Simulation summary

With MACE-MPA-0 (machine-learned potential), we obtain for VHI in P6_3/mmc, hexagonal (2 GPa) a volume of 22.2 Å³ per atom. With PBE+D3(BJ), we obtain for CdI2-type HfS2 (biaxial ε_∥ = -2%, (0001) plane) (remark: without LO-TO splitting) an ω_max(Γ) of 344 cm^-1. Experiment gives unstrained HfS2 (1T, P-3m1) a highest zone-centre phonon of 337.4 cm⁻¹ (single crystal, 300 K, Raman scattering). With PBEsol, we obtain for SmPd2Zn2 in I4/mmm, tetragonal a magnetic moment per atom of 1.20 μ_B/atom. Calculations on Nb3MoS7Se in P3m1, trigonal with PBE+D3(BJ) yield a calculated E_gap of 0.00 eV.